[hybrid DFT (HSE06)] zinc cadmium telluride ZnCdTe2 in P-4m2, under uniaxial strain of -1.5% in the [110] direction: calculated direct band gap = 1.727 eV
[HLE17] C10H22MgN4O16P4 in P-1: calculated bandgap energy = 4.67 eV
[DFT (LDA)] carbon bisulfide in P4_2/mnm: V/N = 22.5 Å³ per atom
[rSCAN] RhIn2 in Fm-3m: ΔEf = -0.40 eV atom⁻¹
[sX-LDA] Ca2ZnGe2O7 in P-421m: calculated bandgap energy = 4.75 eV
[RS-DDH] titanium zirconium oxide TiZrO4 in C2/m: calculated direct band gap = 5.259 eV, median optical transition energy E_med = 9.135 eV [observed: TiZrO4 (alloy, Pbcn): band gap 3.65 eV (diffuse reflectance at room temperature)]
[DFT (r2SCAN)] intermetallic Pd3Co2In2 in C2/m, -3% equibiaxial strain in (100): total magnetic moment per atom = 0.52 μB/atom
[hybrid DFT (HSE06)] RbKNaAuF6 in F-43m: calculated bandgap energy = 0.00 eV
[PET-OMAD-S (machine-learned potential)] In4Sn4SbAs3 in P-43m: softest optical mode frequency at q = 0 (negative if unstable) = -66.64 cm^-1
[TASK] strontium zirconium palladium oxide Sr2ZrPdO6 in Fm-3m: hole effective mass (harmonic mean over directions) = 1.829 m_0
[DFT (r2SCAN)] orthorhombic caesium lead bromide: a-axis lattice constant = 9.848 Å, b-axis lattice constant = 4.610 Å, lattice parameter c = 16.94 Å, crystal density = 5.006 g/cm^3, mean nearest-neighbour distance = 3.117 Å, smallest first-neighbour distance of bromine = 2.867 Å [observed: a = 5.874 Å (perovskite, on the paper's own axes), density 4.86 g/cm³ (orthorhombic)]
[PET-OMat-S (machine-learned potential)] lutetium palladium platinum nitride Lu4PdPtN4 in Cmmm (remark: without LO-TO splitting): maximum zone-center phonon frequency (no LO-TO splitting) = 636 cm^-1
[DFT (LDA)] intermetallic TaTiPt2 in P4/mmm: V/N = 15.7 Å³ per atom
[r²SCANh] Li4SnSiS6 in P1, +4.5% uniaxial strain along [100], other dimensions held: calculated direct band gap = 3.467 eV, median optical transition energy E_med = 7.742 eV
[DFT-PBEsol] Fe5Pt4 in I4/mmm, spins ferromagnetic: V/N = 13.2 Å³ per atom
[hybrid DFT (HSE06)] FeAlSn in I4mm: electronic DOS in a window of about ±0.2 eV centered on the Fermi energy = 0.208 states/eV per atom, spin polarization near the Fermi level = -0.90 %, maximum local spin moment = 1.841 μ_B
[GAM] FePSe in P2_1/c, under uniaxial strain of -1.5% in the [001] direction: hole effective mass (harmonic mean over directions) = 0.958 m_0
[rev-vdW-DF2] diarsenic pentaselenide in C2/m: ΔEf = -0.03 eV atom⁻¹
[PBEsol+D3(BJ)] CuGaSiTe4 in I-4: C33 = 61.02 GPa, C44 = 34.78 GPa, Poisson's ratio (Hill) = 0.281, longitudinal sound velocity vl (polycrystalline) = 3.642 km/s, shear sound speed (polycrystalline) = 2.009 km/s, ΘD (elastic) = 220.5 K
[hybrid DFT (HSE06)] GaAl6Sb4As3 in R3m, +3% biaxial strain in the (0001) plane, other dimensions held: calculated bandgap energy = 0.78 eV
[SevenNet-l3i5 (machine-learned potential)] intermetallic Fe4Co6Pd5Pt in P-1: B0 = 152 GPa
[PET-OMat-S (machine-learned potential)] potassium scandium indium bromide KScIn2Br6 in R3: isotropic shear modulus μ (Hill approximation) = 3.10 GPa, isotropic Young's modulus in the Voigt–Reuss–Hill (VRH) scheme = 8.56 GPa, C11 = 18.51 GPa, C12 = 13.95 GPa, C13 = 9.00 GPa, C33 = 11.83 GPa
[DFT (r2SCAN)] intermetallic MnCo4Al5 in P4/mmm, under uniaxial strain of +1.5% in the [100] direction, other dimensions fixed (remark: doubtful): electronic DOS in a window of about ±0.2 eV centered on the Fermi energy = 0.338 states/eV per atom, spin polarization near the Fermi level = -1.27 %, maximum local spin moment = 2.644 μ_B
[DFT (r2SCAN)] copper manganese chloride Cu2MnCl4 in I-4: total magnetic moment per atom = 0.71 μB/atom